DFT results

According to GGA-PBEsol, Cu3PS4 (space group Pmn21) (+2.25% shear strain between [100] and [001]) has an E(ε) − E(0) of 0.926 meV per atom and a shear component of the stress tensor of 0.786 GPa. At the r²SCAN+rVV10 level, KNa2SbCl6 (space group P4/m) shows a mh* (harmonic average over directions) of 0.480 m_0. According to SevenNet-l3i5 (machine-learned potential), RuCo2PdSi8 (space group P4/mmm) (remark: doubtful: it relaxed to a cell whose proportions differ from the given one's by over 8%) has a cell volume per atom of 14 Å³/atom. According to LDA (VWN), Ru11Pt (space group Pmm2) (+1.5% uniaxial strain along [100]) has an electronic density of states near the Fermi level (within about 0.4 eV) of 0.879 states/eV per atom. According to r2SCAN meta-GGA, KFeGe3O8 (space group P-1) has a total magnetic moment per atom of 0.0 Bohr magnetons per atom. At the r2SCAN meta-GGA level, rutile SnO2 (started as Pnnm) shows a modulus of rigidity (Hill average) of 98.18 GPa, a VRH Young's modulus of 254.4 GPa, an elastic modulus C11 of 253.9 GPa, an elastic modulus C12 of 174.7 GPa, an elastic modulus C13 of 151.9 GPa and an elastic modulus C33 of 437.7 GPa. Experiment gives SnO2 (P42/mnm) a shear modulus of 98 GPa (polycrystal, 293 K), a Young's modulus of 263 GPa (298 K), a C11 of 261.7 GPa (single crystal), a C12 of 177.2 GPa (cassiterite (rutile structure), 298 K), a C13 of 155.5 GPa (cassiterite (rutile structure), 298 K) and a C33 of 449.6 GPa (single crystal). According to r²SCAN+rVV10, TaWMo (space group P3m1) has an electronic density of states near the Fermi level (within about 0.2 eV) of 0.441 states/eV per atom and a mean magnitude of the group velocity on the Fermi surface of 7.401 10⁵ m/s. At the GGA-PBE level, Ga2Al2N3As (space group P3m1) (on the lattice of Ga2Al2N3P) shows an electronic density of states near the Fermi level (within about 0.2 eV) of 0.133 states/eV per atom. According to GGA-PBEsol, CdHgAsI (space group R3m) (+0.75% biaxial strain in the (11-20) plane) has a cell volume per atom of 34 Å³/atom. According to GGA-PBEsol, RhCo4Ni (space group P3m1) (+0.75% uniaxial strain along [1-100]) has a total magnetic moment per atom of 1.3 Bohr magnetons per atom. At the GGA-PBE level, HfPtSi (space group F-43m) (+3% uniaxial strain along [001]) shows a calculated E_gap of 1.1 eV. At the r2SCAN meta-GGA level, ReO3-type FeF3 (space group Pm-3m) (+1.6% biaxial strain in the (001) plane) shows a largest local spin magnetic moment μ_spin of 4.353 μ_B, an E(ε) − E(0) of 5.713 meV per atom and a mean in-plane normal stress in the tension-positive convention of 4.388 GPa. Experimentally, unstrained FeF3 (pyrochlore, Fd-3m) has an ordered moment of 3.32 μB (for Fe, neutron diffraction). According to GGA-PBE, Pb3Sn3STe5 (space group Pmmm) has an E_f of -0.3 eV per atom. At the GGA-PBE level, SnSi3O8 (space group Cmmm) (-1% biaxial strain in the (001) plane) shows a mh* (harmonic average over directions) of 1.367 m_0, an E(ε) − E(0) of 2.602 meV per atom and a mean in-plane normal stress in the tension-positive convention of -4.239 GPa. According to GGA-PBEsol, SnGe3O8 (space group P2) (-1% uniaxial strain along [001]) has a cell volume per atom of 10 Å³/atom. According to GGA-PBE, a sheet of Bi3GaSe3Te3 (remark: doubtful) has an E_vac − E_CBM of 4.9 eV.